First-principles data

| formula | space group | system | expt. | theory | remark | result |
|---|---|---|---|---|---|---|
| VS2 | R3m | - | - | r²SCAN+D3(BJ)-ATM | - | net magnetic moment μ 0.33 Bohr magnetons per atom |
| RbClF | I4/mmm | - | - | PBEsol | - | atomic volume 24.3 A^3/atom |
| InGa2AlP4 | C2/m | using the InGa2AlAs4 cell parameters | - | PBEsol | - | average DOS within approximately ±0.2 eV of the Fermi level 0.396 states/eV per atom |
| β-Y2Si2O7 | C2/m | - | linear thermal expansion coefficient 5.2 10⁻⁶/K (polycrystal, 295 to 1523 K, dilatometry up to 1250 °C) | PBEsol | doubtful | average linear CTE at 300 K 1.078 ×10⁻⁶ K⁻¹ |
| AuBr3 | P-1 | - | - | HSE06+D3 | - | theoretical E_gap 1.73 eV |
| Ti2Co | I4/mmm | - | - | HSE06 | - | net magnetic moment μ 0.17 Bohr magnetons per atom |
| Ga4P2AsSb | P-4m2 | - | - | r²SCAN+D4 | doubtful: it includes the strain energy of another functional's geometry | ΔHf -0.37 eV atom⁻¹ |
| ZrTe | P-6m2 | - | - | HSE06 | - | theoretical E_gap 0.00 eV |